First-principles data

[r2SCAN+rVV10] RbIrPoO6 (P312, #149), (11-20)-oriented surface, 5.5 Å film (remark: doubtful): workfunction = 5.9 eV
[optPBE-vdW] BaNiGe (Cmce, #64), (001)-oriented surface, 15.4 Å film: workfunction = 4.0 eV
[HSE06] Zr4Co (Ibam, #72), (110)-oriented surface, 10.9 Å film: workfunction = 3.1 eV
[PBEsol] PtTe, slab model of the (101) surface, about 14 Å thick, with Se for the outermost Te: workfunction = 5.1 eV
[r2SCAN+rVV10] Rh4Ni (I4/m, #87), (101)-oriented surface, 9.4 Å film: workfunction = 4.7 eV
[rev-vdW-DF2] Ti4AuAsN2 (P-6m2, #187), (11-20)-oriented surface, 6.1 Å film: workfunction = 3.8 eV
[r2SCAN] Sc2SnN, (11-20) film, about 10 Å thick (on the ordered crystal's own axes): workfunction = 3.1 eV
[PBEsol] YNbN2 (Pnma), (010) surface, 6.5 Å film: workfunction = 3.3 eV
[HSE12s] rock-salt InSe (Fm-3m), (001) surface, 14.5 Å film: workfunction = 4.3 eV [observed: InSe (R3m): work function 4.5 eV ((001) face, XPS secondary-electron cutoff)]
[HSE06] HfZn8 (I4/mmm, #139), (100)-oriented surface, 8.3 Å film: workfunction = 4.3 eV
[HSEsol+SOC] Ti2MoAl (P4/mmm, #123), (110)-oriented surface, 6.8 Å film: workfunction = 4.7 eV
[HISS] Rh4InSn6 (I-42m, #121), (001)-oriented surface, 4.8 Å film: workfunction = 4.8 eV
[r2SCAN-L] TiRuRhAl (F-43m), (110) surface, 10.6 Å film: workfunction = 4.4 eV
[PBEsol] YZn3, (001) film, about 10 Å thick, with Li for the outermost Zn: workfunction = 2.6 eV
[HSE06] LaZn4 (Cmcm), (110) surface, 10.6 Å film: workfunction = 3.6 eV
[r2SCAN] CaZnGe (P-6m2), (11-20) surface, 6.3 Å film: workfunction = 4.1 eV
[LDA] Sc2ZnAl2 (P4/mbm, #127), (100)-oriented surface, 9.8 Å film: workfunction = 3.6 eV
[r2SCAN+SOC] LaPd8In2 (P-1), (010) surface, 18.5 Å film: workfunction = 4.5 eV
[HSE12s] orthorhombic TiPd martensite, (100)-oriented surface, 11.3 Å film: workfunction = 4.0 eV
[LDA] Cu2InSn (Pmmn, #59), (001)-oriented surface, 21.3 Å film: workfunction = 4.2 eV
[PBEsol] Fe3PtNi2 (Pmma), (100) surface, 7.3 Å film: workfunction = 4.9 eV
[HSE06] PtAgBi6 (R-3, #148), (11-20)-oriented surface, 10.5 Å film: workfunction = 4.2 eV
[r2SCAN] Mg4MnPd5 (P4/mmm, #123), (110)-oriented surface, 6.4 Å film (remark: not the ground state): workfunction = 4.1 eV
[r2SCAN+rVV10+SOC] V3Rh2Pt (P4/mmm, #123), (110)-oriented surface, 3.8 Å film: workfunction = 4.7 eV
[HSE06] Pt4NiCu4, (001) film, about 7 Å thick (on the ordered crystal's own axes), with Au for the outermost Cu: workfunction = 5.3 eV
[rMS-RPBEl] La3AuGa2 (P4/mmm, #123), (110)-oriented surface, 5.3 Å film: workfunction = 2.5 eV
[PBEsol] Ta5W3 (P4/mmm), (110) surface, 4.6 Å film: workfunction = 4.7 eV
[r2SCAN] Sc5SnTe5 (C2/m, #12), (010)-oriented surface, 8.7 Å film: workfunction = 3.8 eV
[r2SCAN] V3Cr2Ru (P4/mmm, #123), (101)-oriented surface, 5.5 Å film: workfunction = 4.0 eV
[r2SCAN] Sc5Co2 (C2/c), (001) surface, 9.5 Å film: workfunction = 3.3 eV
[PBEsol] La5CS4 (I4/m), (110) surface, 12.9 Å film: workfunction = 2.5 eV
[r2SCAN] CoCu6 (R-3m), (0001) surface, 14.4 Å film: workfunction = 4.9 eV